| compound | space group | case | theory | remark | result | measured |
|---|---|---|---|---|---|---|
| SnPbSr2O6(0 1 0) | P21/c, monoclinic | 11.8 Å film | HISS | - | computed VBM–CBM gap 2.7 eV | - |
| BiCuBaSe3(0 1 0) | P21/m, monoclinic | 8.3 Å film | hybrid DFT (HSE06) | - | mean nearest-neighbor separation 2.666 Å; z_max − z_min of the slab's atomic positions 6.872 Å; minimum interatomic distance 2.390 Å | - |
| Zr3PtPd2Al3 | P-62m | (10-10) surface, 11.9 Å film | r2SCAN+SOC | - | surface formation energy 2.0 J/m2 | - |
| NiAs-type AlP | P63/mmc, hexagonal | - | HSE12 | - | electronic density of states near the Fermi level (within about 0.2 eV) 0.068 states/eV per atom | - |
| Nb3TaC2N2(11-20) | P-6m2, hexagonal | 6.0 Å film | r2SCAN+SOC | - | work function 4.0 eV | - |
| Ti3Ir2CuGaAl2 | Amm2 | - | HSE12s | - | electronic density of states near the Fermi level (within about 0.2 eV) 0.312 states/eV per atom | - |
| AuPd8Ca3 | R3m, rhombohedral | - | r2SCAN+SOC | - | electronic density of states near the Fermi level (within about 0.4 eV) 0.527 states/eV per atom | - |
| TiSnS3Se | Imm2 | - | hybrid DFT (HSE06) | doubtful | computed smallest direct gap 0.346 eV | - |
| Sn2ZrSSe5 | Cm, monoclinic | 2D sheet, 2 layers | HSE06+D3 | - | cleaving energy 0.2 J/m2 | - |
| GeSi2 | Fmmm, orthorhombic | arsenic incorporated on the germanium sublattice (AsGe) (next to 2 Ge and 2 Si), 1 in 12 | PET-MAD-S 1.6 (machine-learned potential) | - | energy of substitution 0.1 eV | - |
| ReMoS3Se | Pmm2, orthorhombic | gallium incorporated on the rhenium sublattice (GaRe) (next to 4 S and 2 Se), 1 in 4 | HSE06+D3(BJ) | doubtful: it includes the strain energy of another functional's geometry | energy of substitution 1.4 eV | - |
| Sn2ZrS2Se4 | C2/m, monoclinic | - | rVV10 | - | V/N 26 Å^3/atom | - |
| SnLiRbBr3Cl3 | P1, triclinic | - | hybrid DFT (HSE06) | - | computed VBM–CBM gap 3.6 eV | - |
| CdI2-type VBr2 | - | 2D sheet, 2 layers | PET-OMat-S+D3(BJ) (machine-learned potential) | not the ground state | cleaving energy 0.3 J/m2 | - |
| In4RbI5 | I4/m, tetragonal | - | DFT (r2SCAN) | - | formation energy per atom -0.9 eV atom⁻¹ | - |
| wurtz-stannite CdAg2SiS4 | - | platinum incorporated on the cadmium sublattice (PtCd), 1 in 4 | MACE-MPA-0+D3(BJ) (machine-learned potential) | - | energy of substitution 1.9 eV | - |
| AlGaInSb3 | P2, monoclinic | silicon incorporated on the indium sublattice (SiIn), 1 in 4 | DFT (r2SCAN) | - | unit-cell parameter a 6.293 Å; b-axis lattice constant 6.303 Å; lattice parameter c 9.795 Å; mean distance between the dopant and its 4 nearest neighbours 2.648 Å; relative change in mean atomic volume -1.173 % | - |
| HfNb5B4 | P4/m | - | PET-OMat-S (machine-learned potential) | - | V/N 13 Å^3/atom | - |
| Pt4CaGe2(0 0 1) | P42/mnm, tetragonal | 7.9 Å film | r2SCAN+SOC | - | electronic density of states near the Fermi level (within about 0.2 eV) 0.428 states/eV per atom | - |
| Zn2CaSrSi2(11-20) | P-3m1, trigonal | 6.3 Å film | BEEF-vdW | - | work function 4.0 eV | - |
| InZn3Ca4 | I4/mmm, tetragonal | - | DFT (PBEsol) | - | electronic density of states near the Fermi level (within about 0.2 eV) 0.581 states/eV per atom; Hill shear modulus 23.76 GPa; isotropic Young's modulus in the Voigt–Reuss–Hill (VRH) scheme 58.86 GPa; C11 78.46 GPa; C12 4.20 GPa; C13 29.11 GPa | - |
| Mg2SrF6(11-20) | P-31m, trigonal | 10.5 Å film | hybrid DFT (HSE06) | - | computed VBM–CBM gap 8.2 eV | - |
| ordered ScSe0.25S0.75 | Pm-3m, cubic | - | DFT (r2SCAN) | - | unit-cell parameter a 5.285 Å | - |
| NiNb2Ge2 | C2/m, monoclinic | - | DFT (PBEsol) | - | bulk modulus 196 GPa | - |
| Ga9Zn3Sr | P-1, triclinic | neutral strontium interstitial (Sr_i), 26-atom cell | DFT (PBEsol) | doubtful: a label or description may not fit the structure that was computed | electronic density of states near the Fermi level (within about 0.4 eV) 0.336 states/eV per atom | - |
| AlIn4P4Sb(11-20) | Cm, monoclinic | 8.4 Å film | vdW-DF-cx | - | IP 5.1 eV | - |
| half-Heusler BiPdY | - | neutral yttrium-on-bismuth antisite defect (YBi), 24-atom cell, from the pure elements | TM | - | E_form 3.0 eV | - |
| V8GaC4 | P-1 | neutral V vacancy (site 2 of 4), 26-atom cell | DFT (PBEsol) | - | electronic density of states near the Fermi level (within about 0.4 eV) 0.681 states/eV per atom | - |
| chalcopyrite MgSiP2 | - | - | DFT (r2SCAN) | - | unit-cell parameter a 5.713 Å; lattice parameter c 10.18 Å | a = 5.72, c = 10.11 Å |
| Ni3CoSc4(1 1 0) | P4/mmm, tetragonal | 8.8 Å film | hybrid DFT (HSE06) | doubtful | work function 3.7 eV | - |
| HgGeSb2(1 1 0) | I-42d, tetragonal | 4.5 Å film | DFT (r2SCAN) | - | electron affinity (EA) 4.4 eV | - |
| Zn2Sn3MgO6 | Cm, monoclinic | neutral zinc vacancy (VZn) (site 2 of 2), 24-atom cell | r2SCAN+D3(BJ) | - | average outward displacement of the defect's nearest neighbors 0.313 Å; maximum change in position of a host atom 1.077 Å | - |